| Compound | Symmetry | Functional | Remark | Result | measured |
|---|---|---|---|---|---|
| TiSiC₂ | No. 160 | SevenNet-0 (machine-learned potential) | doubtful: it relaxed to a cell whose proportions differ from the given one's by over 8% | formation energy per atom 0.2 eV atom⁻¹ | - |
| TiNbRu₂ | No. 123 | MACE-MPA-0 (machine-learned potential) | - | lowest Γ-point phonon frequency excluding acoustic modes (imaginary reported as negative) 108.0 1/cm | - |
| rock-salt PbSe | No. 225 | PBEsol | - | cell volume per atom 28 Å³ per atom | volume = 28.67 Å³/atom (298 K, diffraction) |
| L10 NiCu | P4/mmm | PBE | - | ⟨vF⟩ 2.879 10⁵ m/s | - |